Simulation summary

With LDA, we obtain for perovskite RbCaH$_3$ (+2.4% equibiaxial strain in (001), other strain components zero) (remark: doubtful) a harmonic average of the effective mass of holes over crystal directions of 1.612 m_0.
With PBEsol, we obtain for RbCuF6 (R-3) a ΔE$_f$ of -1.45 eV per atom.
Calculations on Rh$_5$Co (#164) with rVV10 yield a volume of 14.0 Å³ per atom.
Calculations on β-AgGaO$_2$ (under biaxial strain of +0.5% in the (100) plane) with r²SCAN yield an average electron effective mass of 0.23 m_0.
Calculations on HfZrPt$_{12}$In$_2$ (#139) with r²SCAN yield a C$_{33}$ of 310.6 GPa, a C$_{44}$ of 103.3 GPa, a ν$_H$ of 0.334, a v$_L$ (polycrystal) of 4.338 km/s, a speed of sound (shear waves, polycrystal) of 2.165 km/s and a Debye temperature derived from elastic moduli of 285.9 K.
Calculations on Ba2UZnO6 (Fm-3m) with r²SCAN+rVV10 yield a volume of 14.6 Å³ per atom.
Calculations on Ta$_5$W$_4$Co (#123) with PET-OMat-S (machine-learned potential) yield a Voigt–Reuss–Hill shear modulus of 67.20 GPa, a VRH-averaged elastic modulus E of 183.7 GPa, a C$_{11}$ of 330.2 GPa, a C$_{12}$ of 185.2 GPa, a C$_{13}$ of 170.8 GPa and a C$_{33}$ of 346.9 GPa.
Calculations on Li$_3$MoO$_3$H$_3$ (#146) with PBEsol (remark: doubtful) yield an average electron effective mass of 3.68 m_0.
With mBEEF, we obtain for Sc$_5$Ga$_3$N$_8$ (#21) a harmonic average of the effective mass of holes over crystal directions of 0.490 m_0.
Calculations on SrAl2O4 (P21) (-1% biaxial strain in the (010) plane) with r²SCAN yield a unit-cell edge length a of 5.116 angstrom, a lattice parameter b of 8.884 angstrom, a c-axis length of 8.368 angstrom, a volumetric mass density of 3.597 g/cm³, an average distance from each atom to its closest neighbor of 1.857 angstrom and a minimum distance from O to its nearest neighbors of 1.737 angstrom. In the lab, SrAl2O4 (P21) shows a = 8.444, b = 8.822, c = 5.16 Å (298 K, powder diffraction, on the paper's own axes).
With WC, we obtain for NaBaAgHfS$_4$ (#82) a harmonic average of the effective mass of holes over crystal directions of 0.826 m_0.
Calculations on rhombohedral Se (R-3) (at 3 GPa) with vdW-DF3-opt2 yield a harmonic average of the effective mass of holes over crystal directions of 0.224 m_0. When Se (trigonal, P3121) at ambient pressure is measured, the hole mass is 1.4 m_e (density-of-states).